| Formula | Space group | System | experiment | Method | Calculated Eg^dir [eV] |
|---|---|---|---|---|---|
| Y3GaO6 | Cmc21, orthorhombic | at 12 GPa | Y3GaO6 (Cmc21) at ambient pressure: band gap = 5.49 eV (powder, UV-visible absorption) | DD-r2SCANH+SOC | 7.070 |